cesium hexafluoroiodate(V) (CsIF6) (R-3m, rhombohedral)
functional: HISS+SOC
computed smallest direct gap: 5.285 eV

Ca2Au (I4/mmm, tetragonal), constrained to the Ca2Rh lattice
functional: r²SCAN
Fermi velocity averaged over the Fermi surface: 5.373 10⁵ m/s
ħω_p (directional average): 5.258 eV
intraband plasma frequency ωp (E ∥ ab): 5.242 eV
c-axis unscreened plasma energy: 5.291 eV
orientation-averaged ρλ product: 12.95 10⁻¹⁶ Ω m²
basal-plane ρλ: 13.07 10⁻¹⁶ Ω m²

ScLiSTe (R-3m, rhombohedral)
functional: TASK
average electron effective mass: 2.09 m_e

CaAs2S4 (R-3m, rhombohedral)
functional: RS-DDH
computed smallest direct gap: 1.566 eV

manganese ditelluride (MnTe2) (P6_3/mmc, hexagonal)
functional: r2SCAN+rVV10
remark: not the ground state; doubtful; without LO-TO splitting
maximum zone-center phonon frequency (no LO-TO splitting): 226 cm-1
expt.: MnTe2 (Pa-3): highest zone-centre phonon = 183 cm⁻¹ (single crystal, polarised Raman scattering)

V3W (P4/mmm)
functional: WC
mean density of states in a window of roughly ±0.2 eV centred on EF: 1.391 states/eV per atom
Fermi velocity averaged over the Fermi surface: 3.968 10⁵ m/s

RuSn2 (I4/mcm, tetragonal)
functional: GGA-PBEsol
mean atomic volume: 19.2 Å3/atom
expt.: volume = 19.37 Å³/atom (diffraction)

Y2Zn2Te (P-6m2, hexagonal)
functional: GGA-PBEsol
mean atomic volume: 23.5 Å3/atom

BaMgO2 (P3_121, trigonal)
functional: optPBE-vdW
mean atomic volume: 17.3 Å3/atom

KGeO6I (P312)
functional: GGA-PBEsol
computed bandgap: 2.66 eV

copper(I) tetracyanoborate (CuBC4N4) (P-43m, cubic), under uniaxial strain of -1.5% in the [001] direction
functional: r2SCAN+D4
remark: without LO-TO splitting
maximum zone-center phonon frequency (no LO-TO splitting): 2330 cm-1

Li3PSe4 (I-42m)
functional: optPBE-vdW
elastic tensor component C13: 25.05 GPa
elastic tensor component C33: 32.69 GPa
elastic tensor component C44: 17.01 GPa
Poisson's ratio (Voigt–Reuss–Hill average): 0.331
polycrystalline longitudinal sound velocity: 3.627 km/s
transverse elastic wave velocity in the polycrystal: 1.821 km/s

Sr2CuAgAl4Si2 (C2, monoclinic)
functional: PET-OMat-S (machine-learned potential)
K0: 64 GPa

Cd5ZnTe4Se2 (Cm, monoclinic)
functional: GGA-PBEsol
mean atomic volume: 31.0 Å3/atom

ordered Mg0.2Cd0.8S0.2Se0.8 (Imm2, orthorhombic)
functional: CAM-B3LYP
computed smallest direct gap: 4.361 eV

Ta5Fe (P4/mmm, tetragonal), (100) biaxial strain, ε = +1.2%
functional: PET-OMat-S (machine-learned potential)
min. optical phonon freq. at Γ (imag. as negative): 55.75 cm-1

Ru3ZnSi2 (P4/mmm)
functional: vdW-DF-cx
mean density of states in a window of roughly ±0.4 eV centred on EF: 0.568 states/eV per atom

post-perovskite magnesium metagermanate
functional: r²SCAN
maximum zone-centre vibrational frequency of the computational cell: 755.5 cm-1

Sr3Ca3Pt3AgAu2 (C2, monoclinic)
functional: r2SCAN+D3(BJ)
computed bandgap: 0.00 eV

TaNb2Au6Al3 (Cmmm, orthorhombic)
functional: GGA-PBEsol
Debye temperature derived from elastic moduli: 260.7 K

Mg2ZrSO3 (Cm, monoclinic)
functional: LDA
computed bandgap: 1.56 eV

BaAgSeF (P4/nmm, tetragonal), under uniaxial strain of +2% in the [100] direction
functional: PET-OMAD-S+D3(BJ) (machine-learned potential)
mean atomic volume: 20.7 Å3/atom

Ti3AlC (Pm-3m), +2.4% biaxial strain in the (001) plane
functional: mBEEF
mean atomic volume: 14.8 Å3/atom

HfTaAl2 (Cmmm, orthorhombic)
functional: MS1
mean density of states in a window of roughly ±0.2 eV centred on EF: 0.554 states/eV per atom
Fermi velocity averaged over the Fermi surface: 5.057 10⁵ m/s